DFT results

Formula	Space group	System	Functional	Result	observed
spinel cadmium aluminum oxide	Fd-3m	-1.6% [001] uniaxial strain	DFT-PBEsol	atomic volume 11 A^3/atom	-
LiInC12	P6/mmm	-	GFN1-xTB (tight binding)	DOS within ~0.4 eV of EF 0.184 states/eV per atom	-
tetragonal Sc-V-Cu compound ScVCu2	P4/mmm	-	DFT-PBE	net magnetization 0.4 μB per atom	-
cubic K2TeBrF6	Fm-3m	at 3 gigapascals	MACE-MPA-0 (machine-learned potential)	atomic volume 21 A^3/atom	-
tetragonal PbTiO3	P4mm	-1.6% uniaxial strain along [110]	HSEsol	calculated minimum direct band gap 3.849 eV	-
3C-carborundum	F-43m	at 7.5 gigapascals	PBE0@PBE	calculated minimum direct band gap 6.442 eV	SiC (cubic, F-43m) at ambient pressure: smallest direct gap = 6.0 eV (300 K)
NbN	I41md	-	DFT-PBEsol	atomic volume 11 A^3/atom	NbN (Fm-3m): volume = 10.52 Å³/atom (diffraction)
hexagonal strontium silver gold phosphide (Sr2AgAuP2)	P-6m2	-	PET-OMat-S (machine-learned potential)	atomic volume 24 A^3/atom	-
CsGaS2-mC16	C2/c	-2.4% biaxial strain in the (001) plane	PET-OMAD-S (machine-learned potential)	atomic volume 29 A^3/atom	unstrained CsGaS2 (C2/c): volume = 30.83 Å³/atom (diffraction)
trigonal TlVCSn	P3m1	-	DFT-PBEsol	calculated Eg 0.0 eV	-
NiAs-type manganese monoarsenide	-	-	SCAN	net magnetization 1.7 μB per atom	saturation moment per atom = 1.7 μB (NiAs type, 0 K)
hexagonal Au-Sn compound Au3Sn	P-6m2	at 5 gigapascals	AM05	DOS within ~0.2 eV of EF 0.311 states/eV per atom; average Fermi velocity 11.40 10⁵ m/s	-